At the PET-OMat-S (machine-learned potential) level, Co4PtNi8 in C2/m shows a cell volume per atom of 11 Å3/atom.
According to WC, stannic sulfide in Fd-3m has a cell volume per atom of 23 Å3/atom.
At the GGA-PBEsol level, LaYO4 in Cm shows a cell volume per atom of 14 Å3/atom.
According to GGA-PBEsol, Ca2Cu2Ga in C2/c has a cell volume per atom of 20 Å3/atom.
At the MACE-MPA-0 (machine-learned potential) level, Y4Ag4TeSe7 in P3m1 shows a cell volume per atom of 25 Å3/atom.
At the MACE-MPA-0 (machine-learned potential) level, YbRu2Ge2 in I4/mmm shows a cell volume per atom of 18 Å3/atom.
According to EAM (force field), Co2PdNi2 in I4/mmm has a cell volume per atom of 12 Å3/atom.
At the r²SCAN level, Cd2Hg2ZnSe2S3 in Cm shows a cell volume per atom of 26 Å3/atom.
According to r²SCAN, Cu2HgGeS4 in Fmm2 has a cell volume per atom of 20 Å3/atom. In the lab, Cu2HgGeS4 (I-42m) shows a volume of 19.84 Å³/atom (diffraction).
According to r²SCAN, ScSeS in P21 has a cell volume per atom of 21 Å3/atom.
At the GGA-PBEsol level, Co6HfTi2Si6 in Fmmm shows a cell volume per atom of 13 Å3/atom.
According to vdW-DF2, Hf5TiSn2Ge in Amm2 has a cell volume per atom of 22 Å3/atom.